DFT results

Compound, Space group, System, Theory, Remark, Result, observed
alpha-Pt₂Si, -, +2.25% axial strain in the [100] direction, DFT (PBEsol), -, unit cell dimension c 5.909 Å; crystal density 15.07 g/cm3; average distance from each atom to its closest neighbor 2.447 Å; minimum distance from Pt to its nearest neighbors 2.447 Å; longest Pt bond length in the first coordination shell 2.976 Å; mean transverse normal strain -0.888 %, "unstrained Pt2Si (I4/mmm): a = 3.933, c = 5.91 Å, density 16.268 g/cm³ (X-ray)"
tetragonal BaO2, I4/mmm, at 10 GPa, DFT (PBEsol), doubtful, unit cell dimension c 6.523 Å, "BaO2 (CaC2 type, I4/mmm) at ambient pressure: c = 6.841 Å"